DFT results

| Compound | Symmetry | Case | Functional | Remark | Result | lab value |
|---|---|---|---|---|---|---|
| Ga3Al2N2As3 | R3m | - | r2SCAN | - | mean atomic volume 17.9 Å^3/atom | - |
| SrAuP | P-6m2 | - | PBEsol | - | K0 73 GPa | - |
| Au2CrO2 (gold chromium oxide) | P-3m1 | - | r2SCAN | - | lowest optical-branch frequency at the BZ center (negative for an imaginary mode) 15.81 1/cm | - |
| FrZnI3 (francium zinc iodide) | P6_3/mmc | - | optB88-vdW | doubtful | hole effective mass mh* harmonically averaged over directions 0.929 m0 | - |
| BaAgO2 (barium silver oxide) | P4/mmm | - | r2SCAN | - | mean atomic volume 16.7 Å^3/atom | - |
| ScSbSe | P4/nmm | - | WC | - | electronic density of states near the Fermi level (within about 0.2 eV) 0.449 states/eV per atom | - |
| half-Heusler TiIrSb | - | - | PBEsol | - | K0 173 GPa | - |
| Li2Ga2SeS3 | C2 | - | HISS+SOC | - | K0 49 GPa | - |
| SnGeSe4 | C2 | - | PBEsol | - | lowest optical-branch frequency at the BZ center (negative for an imaginary mode) 39.85 1/cm | - |
| Ga2AlBAs4 | I-42m | - | PBEsol | - | me* 0.29 m0 | - |
| Sr2Ag2Se3 (strontium silver selenide) | C2/m | - | N12 | - | mean atomic volume 25.2 Å^3/atom | - |
| intermetallic BaAuZn2 | R-3m | - | MACE-MPA-0 (machine-learned potential) | - | mean atomic volume 26.0 Å^3/atom | - |
| NaLiTa2S4 (sodium lithium tantalum sulfide) | P-3m1 | -1.5% biaxial strain in the (0001) plane | HSE06 | without LO-TO splitting | highest Γ-point phonon frequency 440 1/cm | - |
| Ag2ZnSiSe2S2 | Pc | - | PBEsol | - | mean atomic volume 21.7 Å^3/atom | - |
| CsRbBi2S4 | C2 | - | HSE06 | - | computed smallest direct gap 2.766 eV | - |
| Pb2CaAsBr2Cl | P4/mmm | - | PBEsol | - | formation energy per atom -1.06 eV/atom | - |
| zirconium triselenide (ZrSe3) | P2_1/m | -1.5% biaxial strain in the (001) plane | HSE06+D3(BJ) | - | computed smallest direct gap 0.848 eV; E(ε) − E(0) 4.991 meV/atom; mean in-plane stress σ∥ (positive = tensile) -2.317 GPa | - |
| BaZrN2 (barium zirconium nitride) | I-42d | - | PBEsol | - | computed bandgap 2.19 eV | BaZrN2 (P4/nmm): band gap 1.97 eV (polycrystal, optical absorption edge) |
| Ga2AlP2As | I-4m2 | -1.5% biaxial strain in the (001) plane | r2SCAN+D3(BJ) | - | mean atomic volume 20.7 Å^3/atom | - |
| RbSr2TaO5 (rubidium strontium tantalum oxide) | Immm | - | BLYP | doubtful: it includes the strain energy of another functional's geometry | formation energy per atom -2.89 eV/atom | - |
| ScInAl2N4 (scandium indium aluminum nitride) | P-4m2 | +2.4% biaxial strain in the (001) plane | r2SCAN | - | E(ε) − E(0) 8.127 meV/atom; mean in-plane stress σ∥ (positive = tensile) 4.200 GPa | - |
| Cd4PbSTe4 | R3m | - | TASK | - | computed smallest direct gap 1.553 eV | - |
| Ca3InAsO3 | P6_3/mmc | - | r2SCAN | - | me* 0.14 m0 | - |
| B3NP2 | Imm2 | +3% uniaxial strain along [010] | r2SCAN | - | unit-cell edge length a 3.008 Å; b-axis length 9.307 Å; unit cell dimension c 4.212 Å; crystallographic density Dx 3.052 g/cm3; mean nearest-neighbour (NN) spacing 1.734 Å; minimum first-shell distance around B 1.605 Å | - |